Calculated properties

formula & space group & system & theory & remark & result & measured \\
\hline
ScInAlN3 & P3m1 & at 4 GPa & PET-OMAD-S (machine-learned potential) & - & mean lattice thermal conductivity at 300 K 10.82 W/(m K); lattice thermal conductivity across the c axis at 300 K 11.25 W/(m K); lattice thermal conductivity along the c axis at 300 K 9.963 W/(m K); mean lattice thermal conductivity at 300 K with a single isotope of each element 10.83 W/(m K) & - \\
Hf$_{2}$Si & No. 140 & -1.2% biaxial strain parallel to (001) & HSE06 hybrid DFT & without LO-TO splitting & highest zone-center phonon frequency 360 cm⁻¹ & - \\
Ba$_{3}$CaTe$_{4}$ & No. 65 & +2% biaxial strain parallel to (001) & r²SCAN0 & - & calculated smallest direct gap 3.169 eV & - \\
Mg4Sc4ZnCu & Cmmm & - & HSE06 hybrid DFT & doubtful & energy of mixing from Mg2Sc2Cu and Mg2Sc2Zn in the I4/mmm structure 6.260 meV/atom & - \\
chalcopyrite P$_{2}$SiZn & No. 122 & uniaxial strain ε = +1.6% along [100] & GGA-PBEsol & - & volume 18.8 Å³ per atom & - \\
ScAs3S6 & R3m & on the lattice of ScAs3Se6 & r²SCAN+D3(BJ) & - & lowest optical phonon at the zone centre (negative if imaginary) -130.3 cm⁻¹ & - \\
Ca$_{2}$CdO$_{3}$ & No. 71 & - & MACE-MPA-0 (machine-learned potential) & - & volume 14.9 Å³ per atom & - \\
TiSiC2 & P-4m2 & at 10 GPa & PET-OMat-S (machine-learned potential) & - & mean lattice thermal conductivity at 300 K 57.80 W/(m K); lattice thermal conductivity across the c axis at 300 K 73.21 W/(m K); lattice thermal conductivity along the c axis at 300 K 26.97 W/(m K); mean lattice thermal conductivity at 300 K with a single isotope of each element 60.93 W/(m K) & - \\
CaCd2Sb2 & P-3m1 & at 6 GPa & vdW-DF-cx & - & volume 25.5 Å³ per atom & CaCd2Sb2 (P-3m1) at ambient pressure: volume = 28.44 Å³/atom (diffraction) \\
Rb2KAu3Bi2 & R-3m & at 1 GPa & r2SCAN meta-GGA & without LO-TO splitting & highest zone-center phonon frequency 160 cm⁻¹ & - \\
stannite Cu2HgGeS4 & I-42m & - & PET-MAD-S 1.6 (machine-learned potential) & - & volume 19.9 Å³ per atom & volume = 19.84 Å³/atom (diffraction) \\
MoRh$_{2}$Zn & No. 123 & - & GGA-PBEsol & - & lowest optical phonon at the zone centre (negative if imaginary) 139.3 cm⁻¹; resistivity from phonons at 300 K (in the basal plane) 10.82 μΩ cm; resistivity from phonons at 300 K (along c) 10.72 μΩ cm; electron-phonon coupling constant λ 0.434; electrons' mean free path at 300 K 8.551 nm & - \\
Au$_{2}$I$_{6}$Ra & No. 139 & - & PET-MAD-S 1.6 (machine-learned potential) & - & lowest optical phonon at the zone centre (negative if imaginary) 33.22 cm⁻¹ & - \\
GeNb$_{4}$Sn$_{3}$ & No. 215 & - & TM & - & formation energy 1.32 eV per atom & - \\
La$_{2}$NiO$_{2}$ & No. 139 & - & r²SCAN+rVV10 & doubtful: the cell's symmetry or starting geometry may have kept it from a lower structure & density of states within about 0.2 eV of the Fermi level 0.338 states/eV per atom; spin polarisation near the Fermi level -6.05 %; largest spin moment on one atom 0.876 μB & - \\
AgSbSn & No. 216 & - & DFT-LDA & without LO-TO splitting & highest zone-center phonon frequency 115 cm⁻¹ & - \\
Lu$_{2}$O$_{6}$TiZn & No. 148 & - & r²SCAN+D3(BJ)-ATM & - & static dielectric constant 34.1 & - \\
Y2N & R-3m & - & vdW-DF-cx & doubtful: it includes the strain energy of another functional's geometry & formation energy -1.35 eV per atom & - \\
Sn7GeAs8Se8 & P2 & at 4 GPa & HSE06+D3(BJ) & - & calculated band gap 1.56 eV & - \\
MgCd2O3 & P3m1 & - & PET-OMAD-S (machine-learned potential) & - & volume 14.7 Å³ per atom & - \\
hexagonal close-packed Ti & - & uniaxial strain ε = +0.5% along [11-20] & TM & - & volume 17.2 Å³ per atom & unstrained Ti (P63/mmc): volume = 17.66 Å³/atom (diffraction) \\
CdTe & No. 160 & - & HSE06 hybrid DFT & - & highest zone-centre vibration of the computed cell 150.0 cm⁻¹ & - \\
L21 AlNi$_{2}$V & - & - & SCAN+rVV10 & - & formation energy -0.47 eV per atom & - \\
Cd$_{4}$S$_{5}$Sn & No. 44 & - & BEEF-vdW & - & hole mass (harmonic mean over directions) 2.491 m_e & - \\